Calculated properties

Pb2SbPO6 (Fm-3m) by MACE-MPA-0 (machine-learned potential) (remark: without LO-TO splitting) => top zone-centre optical mode 740 cm⁻¹
tolbachite (copper(II) chloride), under +1.5% shear between [100] and [010] by DFT-PBEsol => magnetic moment 0.00 Bohr magnetons per atom
TiPdSi₂ (No. 26), ε_biax = +0.5% in the (100) plane by LDA (VWN) => calculated energy gap 0.00 eV
K₄Ag₂AsBi (No. 38), ε_biax = +3% in the (001) plane by DFT-PBEsol => lowest zone-center optical phonon frequency (negative if imaginary) 46.45 cm⁻¹
V₂WCN₂ (No. 6) by DFT-r2SCAN => avg. 1NN shell distance (V site) 2.015 angstrom
FeCoAgPb (No. 216) by DFT-PBE (remark: doubtful) => D(E) averaged from about 0.2 eV below to about 0.2 eV above EF 0.632 states/eV per atom, spin polarisation in the vicinity of the Fermi level -46.68 %
MgZn3O4 (Pm), -0.75% biaxial strain in the (010) plane by PET-OMAD-S (machine-learned potential) => atomic volume 11.7 Å³/atom
La4Y2O9 (R3), +1% biaxial strain in the (0001) plane by DFT-PBEsol => strain perpendicular to the (0001) plane -1.227 %
NbC (niobium carbide) (No. 187) by optB88-vdW => D(E) averaged from about 0.2 eV below to about 0.2 eV above EF 0.832 states/eV per atom, average vF 3.604 10⁵ m/s
LaPd₂ (No. 191), ε_biax = -1% in the (0001) plane by PBEsol+SOC => calculated energy gap 0.00 eV
AsAl₂BN₄ (No. 8) by GW (G0W0 from PBE) => calculated lowest direct bandgap 2.462 eV
ZrTi3O8 (Cmmm), -2.4% biaxial strain in the (010) plane, other dimensions held by DFT-PBE => directional harmonic mean hole mass ⟨1/mh*⟩⁻¹ 2.784 m₀, ΔE vs. the undeformed cell 26.77 meV per atom, average in-plane normal stress (+ tensile, − compressive) -16.32 GPa
α-vanadium pentoxide (No. 59), under 5 GPa by r²SCAN+rVV10 (remark: doubtful: it includes the strain energy of another functional's geometry) => enthalpy relative to the I4/mmm phase -313.9 meV per atom
ZrGe₂SiO₈ (No. 71) by rigid-ion Morse (force field) => atomic volume 10.1 Å³/atom
TiOCl (titanium(III) oxychloride), 2D sheet, using the VOCl cell parameters by DFT-PBEsol => D(E) averaged from about 0.2 eV below to about 0.2 eV above EF 0.456 states/eV per atom
ordered In₀.₅Ga₀.₂₅Al₀.₂₅N (No. 156) by vdW-DF-cx => calculated energy gap 0.37 eV
YSc₄N₅ (No. 87), ε_biax = -1% in the (110) plane by DFT-r2SCAN => calculated lowest direct bandgap 0.917 eV
Ba2CdHgSe4 (Pmn21), on the lattice of Ba2CdHgS4 by HSE06@PBE => calculated energy gap 1.82 eV
SrTiO₃ (strontium titanate) (No. 38) by PBEsol+U (remark: doubtful) => atomic volume 12.0 Å³/atom; vs experiment: SrTiO3 (Pm-3m): volume 11.91 Å³/atom (diffraction)
ordered In₀.₄Ga₀.₂Al₀.₄P (No. 160) by SevenNet-l3i5 (machine-learned potential) => lowest zone-center optical phonon frequency (negative if imaginary) 45.27 cm⁻¹
Mo6RuNi (Pm-3) by PET-OMat-S (machine-learned potential) (remark: without LO-TO splitting) => top zone-centre optical mode 274 cm⁻¹
Ge3Si (P-4m2), +3% shear strain between [100] and [001] by GFN1-xTB (tight binding) (remark: without LO-TO splitting) => top zone-centre optical mode 326 cm⁻¹
GaAl₂As₃ (No. 63), under 6 GPa by PET-MAD-S 1.6 (machine-learned potential) (remark: doubtful: it relaxed to a cell whose proportions differ from the given one's by over 8%) => atomic volume 20.5 Å³/atom
Mg5ZnO6 (Cmmm), at 12 GPa by DFT-PBEsol => calculated lowest direct bandgap 4.380 eV
LaBiAl₂O₆ (No. 155) by DFT-PBEsol => electron band mass 0.31 m₀
HfZrSnS₆ (No. 156) by rev-vdW-DF2 => atomic volume 21.8 Å³/atom
SiO2 (Cc) by DFT (LDA) => calculated lowest direct bandgap 5.427 eV; vs experiment: SiO2 (P42/mnm): optical gap 8.75 eV (single crystal, 290 K, optical absorption threshold)
Pb₆Se₅Te (No. 187) by revPBE => directional harmonic mean hole mass ⟨1/mh*⟩⁻¹ 0.297 m₀
Cd₃SeTe₂ (No. 44) by DFT-PBEsol => atomic volume 32.2 Å³/atom
In2GaP2As (Imm2) by PET-OMAD-S (machine-learned potential) => lowest zone-center optical phonon frequency (negative if imaginary) 57.06 cm⁻¹
GaAs (Pa-3), on the lattice of InAs by DFT-PBE => mean distance to the closest neighbouring atom 2.521 angstrom, average nearest-neighbor distance at the 4-coordinate Ga site 2.686 angstrom
ThGa₂ (No. 191), ε_biax = -1.5% in the (0001) plane by PET-OMat-S (machine-learned potential) => lowest zone-center optical phonon frequency (negative if imaginary) 65.29 cm⁻¹